Simulation summary

Calculations on Hf4CN3 (space group Cmmm) with DFT-LDA (remark: doubtful: it includes the strain energy of another functional's geometry) yield a formation energy per atom of -2.0 eV atom⁻¹.
With N12, we obtain for antiperovskite SnSr3O ((001) biaxial strain, ε = -2.4%) an atomic volume of 26 A^3/atom.
With HSE, we obtain for VAlO4 (space group F-43m, #216) an atomic volume of 21 A^3/atom.
Calculations on KNaYScTe4 (space group P2/m) with r2SCAN+D3(BJ) yield a lowest zone-center optical phonon frequency (negative if imaginary) of 54.98 cm-1.
Calculations on GaB2P2Sb (space group P3m1, #156) with SevenNet-l3i5 (machine-learned potential) yield a VRH shear modulus G of 54.98 GPa, a Young's modulus (Voigt–Reuss–Hill average) of 136.6 GPa, a C11 of 147.1 GPa, a C12 of 46.97 GPa, a C13 of 47.41 GPa and a C33 of 232.5 GPa.
With r²SCAN, we obtain for LiCuPt2 (space group Fm-3m, #225) an atomic volume of 13 A^3/atom.
Calculations on ZnCu2Sc3 (space group P4/mmm, #123) (uniaxial [110] strain of -0.5%) with r²SCAN (remark: without LO-TO splitting) yield a highest phonon wavenumber at q = 0 (without LO–TO splitting) of 238 cm-1.
With GGA-PBEsol, we obtain for AlMo2TiC2 MAX phase a lowest zone-center optical phonon frequency (negative if imaginary) of 69.77 cm-1, a phonon-limited in-plane resistivity ρab at 300 K of 35.90 uOhm cm, a phonon-limited resistivity along the c axis at 300 K of 83.68 uOhm cm, a total EPC strength λ of 0.459 and an electronic MFP λe (T = 300 K) of 3.935 nm.
With GGA-PBEsol, we obtain for Sn7Ge3PbSi (space group P3m1) (at 3 GPa) (remark: without LO-TO splitting) a highest phonon wavenumber at q = 0 (without LO–TO splitting) of 327 cm-1.
Calculations on AuPdRhLa (space group Pmmm, #47) with PET-OMAD-S (machine-learned potential) yield a lowest zone-center optical phonon frequency (negative if imaginary) of 83.93 cm-1.
Calculations on Sn2Si2CGe3 (space group Amm2) with GGA-PBEsol yield an atomic volume of 21 A^3/atom.
With DFT-LDA, we obtain for BN (space group P-6m2) an atomic volume of 9 A^3/atom. When BN (F-43m) is measured, the volume is 5.91 Å³/atom (diffraction).
With BEEF-vdW, we obtain for WNbS4 (space group C2/m, #12) an atomic volume of 20 A^3/atom.
With WC, we obtain for AgSbS (space group C2/m, #12) (remark: doubtful: it relaxed to a cell whose proportions differ from the given one's by over 8%) an atomic volume of 23 A^3/atom.
With HSE, we obtain for Sc2IrPd (space group P4/mmm) a C13 of 116.2 GPa, a C33 of 193.5 GPa, a C44 of 64.51 GPa, a ν_VRH of 0.318, a longitudinal wave speed cL in a polycrystal of 4.892 km s⁻¹ and a S-wave velocity of the polycrystalline material of 2.528 km s⁻¹.
With GGA-PBEsol, we obtain for Al3CuIr4 (space group P4/mmm, #123) a lowest zone-center optical phonon frequency (negative if imaginary) of 76.60 cm-1, a phonon-limited in-plane resistivity ρab at 300 K of 6.859 uOhm cm, a phonon-limited resistivity along the c axis at 300 K of 13.93 uOhm cm, a total EPC strength λ of 0.256 and an electronic MFP λe (T = 300 K) of 26.00 nm.